DFT results

CdO (P42/mnm) / DFT-PBEsol / elastic constant C44: 14.14 GPa / Poisson's ratio (Hill average): 0.429
B2 RhAl (Pm-3m) / DFT-PBEsol / elastic constant C44: 120.3 GPa / Poisson's ratio (Hill average): 0.297 / longitudinal speed of sound in a polycrystal: 6.500 km/s / transverse speed of sound in a polycrystal: 3.495 km/s / elastic Debye temperature: 492.5 K
CoNiGe₄ (R-3m, rhombohedral) / SevenNet-l3i5 (machine-learned potential) / elastic constant C44: 18.06 GPa
CuAl2 (Fm-3m), on the lattice of PtAl2 / DFT-PBE / elastic constant C44: 52.35 GPa / Drude plasma energy (mean over directions): 7.740 eV / resistivity times mean free path, ρλ (mean over directions): 9.737 10⁻¹⁶ Ω m² / Poisson's ratio (Hill average): 0.219 / longitudinal speed of sound in a polycrystal: 5.721 km/s / transverse speed of sound in a polycrystal: 3.434 km/s [experimental value: unstrained CuAl2 (I4/mcm): Poisson's ratio 0.34 (4.2 K, ultrasonic pulse-echo)]
W₆AlSiC₄ (P-6m2, hexagonal) / PET-MAD-S 1.6 (machine-learned potential) / elastic constant C44: 146.3 GPa / Poisson's ratio (Hill average): 0.306 / longitudinal speed of sound in a polycrystal: 5.454 km/s / transverse speed of sound in a polycrystal: 2.881 km/s / elastic Debye temperature: 417.5 K
SrHfNi₂Sb₂ (R3m, rhombohedral) / SevenNet-0 (machine-learned potential) / elastic constant C44: 26.06 GPa
Al₂AsSb (R3m, rhombohedral) / PET-OMat-S (machine-learned potential) / elastic constant C44: 28.99 GPa
GeSi₄C₅ (P3m1, trigonal) / PET-MAD-S 1.6 (machine-learned potential) / elastic constant C44: 146.5 GPa
MnFeNi6 (P4/mmm) / MEAM (force field) / elastic constant C44: 100.8 GPa
Pd (Fm-3m) / DFT-PBE / elastic constant C44: 64.68 GPa / Poisson's ratio (Hill average): 0.391 / longitudinal speed of sound in a polycrystal: 4.392 km/s / transverse speed of sound in a polycrystal: 1.861 km/s / elastic Debye temperature: 252.7 K [experimental value: C44 71.7 GPa (at room temperature, on a single crystal), Poisson's ratio 0.385 (fcc), longitudinal speed of sound 4540 m/s, or 4.54 km/s (fcc, 293 K), transverse speed of sound 2.005 km/s (cubic, 0 K), Debye temperature 275 K]
TiPBr (P3m1, trigonal) / MACE-MPA-0+D3(BJ) (machine-learned potential) / elastic constant C44: 12.36 GPa / Poisson's ratio (Hill average): 0.254
La₂Sc₂SnSi (I4mm, tetragonal) / PET-OMAD-S (machine-learned potential) / elastic constant C44: 8.01 GPa / Poisson's ratio (Hill average): 0.323
KTlI2 (P-3m1) / SevenNet-l3i5 (machine-learned potential) / elastic constant C44: 7.31 GPa
Hf₄In₂BO (P-3m1, trigonal) / PET-OMat-S (machine-learned potential) / elastic constant C44: 60.04 GPa
PtCoNiPdSi₈ (R3m, rhombohedral) / PET-OMat-S (machine-learned potential) / elastic constant C44: 30.69 GPa
Li₂VS₂ (P-4m2, tetragonal) / PET-OMat-S (machine-learned potential) / elastic constant C44: 13.69 GPa / Poisson's ratio (Hill average): 0.309 / longitudinal speed of sound in a polycrystal: 4.869 km/s / transverse speed of sound in a polycrystal: 2.559 km/s / elastic Debye temperature: 322.9 K
SnSiS₄ (P-4m2, tetragonal) / SevenNet-l3i5+D3(BJ) (machine-learned potential) / elastic constant C44: 5.52 GPa / Poisson's ratio (Hill average): 0.292
Ga2AlSb3 (P3m1) / PET-OMat-S (machine-learned potential) / elastic constant C44: 25.85 GPa
Sn4S5Se3 (P3m1) / PET-OMat-S+D3(BJ) (machine-learned potential) / elastic constant C44: 10.39 GPa / Poisson's ratio (Hill average): 0.249
Ti₅HfCN₅ (P3m1, trigonal) / GFN1-xTB (tight binding) / elastic constant C44: 110.2 GPa
InGaTe2 (P4/mmm) / PET-MAD-S 1.6 (machine-learned potential) / elastic constant C44: 17.80 GPa
Mg₄TiSiO₈ (P3m1, trigonal) / PET-OMat-S (machine-learned potential) / elastic constant C44: 56.39 GPa / Poisson's ratio (Hill average): 0.296 / longitudinal speed of sound in a polycrystal: 7.357 km/s / transverse speed of sound in a polycrystal: 3.962 km/s / elastic Debye temperature: 587.7 K
CdSc2S4 (I-4) / PET-OMAD-S+D3(BJ) (machine-learned potential) / elastic constant C44: 11.49 GPa / Poisson's ratio (Hill average): 0.364 / longitudinal speed of sound in a polycrystal: 3.426 km/s / transverse speed of sound in a polycrystal: 1.583 km/s / elastic Debye temperature: 183.5 K
RuCo2Ni2Si10 (R-3m) / SevenNet-0 (machine-learned potential) / elastic constant C44: 21.76 GPa
B1 carborundum / DFT-PBE / elastic constant C44: 292.4 GPa / Poisson's ratio (Hill average): 0.170 / longitudinal speed of sound in a polycrystal: 11.24 km/s / transverse speed of sound in a polycrystal: 7.085 km/s / elastic Debye temperature: 1140 K [experimental value: SiC (3C, F-43m): Debye temperature 1200 K (300 K); SiC (phase not stated): longitudinal speed of sound 12 km/s (ceramic, 298 K, hot-pressed), transverse speed of sound 7.5 km/s (ceramic, 298 K, hot-pressed); SiC (α, P63mc): Poisson's ratio 0.168]
Ga₃P₂Sb (P3m1, trigonal), using the In₃P₂Sb cell parameters / DFT (r2SCAN) / elastic constant C44: 28.56 GPa / Poisson's ratio (Hill average): 0.000 / longitudinal speed of sound in a polycrystal: 3.887 km/s / transverse speed of sound in a polycrystal: 2.748 km/s / elastic Debye temperature: 289.6 K
NiCu4Zn5 (P4/mmm) / PET-OMat-S (machine-learned potential) / elastic constant C44: 78.23 GPa
Al₃As₂Sb (P3m1, trigonal) / SevenNet-l3i5 (machine-learned potential) / elastic constant C44: 23.31 GPa
L12 ScPt3 (Pm-3m) / DFT (r2SCAN) / elastic constant C44: 123.3 GPa / Poisson's ratio (Hill average): 0.301 / longitudinal speed of sound in a polycrystal: 4.627 km/s / transverse speed of sound in a polycrystal: 2.469 km/s / elastic Debye temperature: 327.2 K
rhombohedral germanium(II) telluride / PET-OMAD-S (machine-learned potential) / elastic constant C44: 41.29 GPa / Poisson's ratio (Hill average): 0.220 / longitudinal speed of sound in a polycrystal: 3.471 km/s / transverse speed of sound in a polycrystal: 2.079 km/s / elastic Debye temperature: 230.8 K [experimental value: Poisson's ratio 0.25 (rhombohedral, ceramic, 300 K, derived from ultrasonic sound velocities), longitudinal speed of sound 2.98 km/s (polycrystal, 300 K, resonant ultrasound), transverse speed of sound 1.8 km/s (polycrystal, resonant ultrasound spectroscopy), Debye temperature 205 K (trigonal, distorted NaCl, calorimetric, three-dimensional Debye fit, 50 K to room temperature)]
Na₂ZnVO₄ (P-6m2, hexagonal) / SevenNet-l3i5 (machine-learned potential) / elastic constant C44: 30.98 GPa / Poisson's ratio (Hill average): 0.404
NaLiTa2O6 (R3) / SevenNet-l3i5 (machine-learned potential) / elastic constant C44: 19.32 GPa / Poisson's ratio (Hill average): 0.314 / longitudinal speed of sound in a polycrystal: 4.426 km/s / transverse speed of sound in a polycrystal: 2.307 km/s / elastic Debye temperature: 331.4 K